We ran evGW0@r²SCAN on ordered Cd0.6Hg0.2Zn0.2S [R3m, no. 160] and found that its computed E_gap is 1.52 eV. We ran rev-vdW-DF2 on PbMgF4 [Cmcm, no. 63] (remark: doubtful) and found that its hole conductivity effective mass (directional harmonic mean) is 1.741 mₑ. When Rb2NaAuH6 [I4/mmm, no. 139] is calculated with PBEsol, the ΔE_f is -0.16 eV atom⁻¹. We ran HSE06 on AuSb [P21/m, no. 11] and found that its density of states within about 0.2 eV of the Fermi energy is 0.371 states/eV per atom and its Fermi velocity averaged over the Fermi surface is 11.52 10⁵ m/s. We ran r2SCAN on Ti3Ru3GeSi2 [P-62m, no. 189] and found that its atomic volume is 14.5 Å3/atom. When LaIrSbO6 [P312, no. 149] (-3% biaxial strain parallel to (0001)) is calculated with PBEsol, the total magnetic moment per atom is 0.11 μB per atom. When CoMnNi4 [Pm, no. 6] is calculated with PET-OMat-S (machine-learned potential), the isotropic shear modulus μ (Hill approximation) is 77.98 GPa, the Young's modulus (Voigt–Reuss–Hill average) is 197.6 GPa, the polycrystalline Poisson's ratio ν (Hill average) is 0.267, the longitudinal sound speed in the polycrystalline material is 5.319 km/s, the transverse wave speed c_T in a polycrystalline solid is 2.999 km/s and the Debye temperature (elastic) is 444.9 K. When ordered CaAuGa1.5Al0.5 [Cm, no. 8] is calculated with SevenNet-0 (machine-learned potential), the bulk elastic modulus is 64 GPa. When GeSe2 [I-42d, no. 122] ((001)-plane biaxial strain: +2.4%, cell clamped out of plane) is calculated with rVV10 (remark: doubtful: it relaxed to a cell whose proportions differ from the given one's by over 8%), the conduction-band effective mass is 0.20 mₑ. When Ti2NbCu6Al3 [P4/mmm] (-1.5% biaxial strain in the (001) plane, other dimensions held) is calculated with r2SCAN, the density of states within about 0.4 eV of the Fermi energy is 0.466 states/eV per atom, the spin polarization ratio near the Fermi energy is 9.92 % and the largest atomic spin magnetic moment is 0.748 Bohr magnetons. When In3TiSn2O6 [C2/m, no. 12] (C2/m-ordered, unlike-pair fraction 67%) is calculated with vdW-DF2 (remark: doubtful), the spin polarization ratio near the Fermi energy is -1.83 %. We ran r2SCAN on K3NbO8 [I-42m, no. 121] (remark: without LO-TO splitting) and found that its highest optical phonon frequency at Γ is 912 1/cm. Experimentally, it has a highest zone-centre phonon of 840 cm⁻¹ (powder, room-temperature Raman).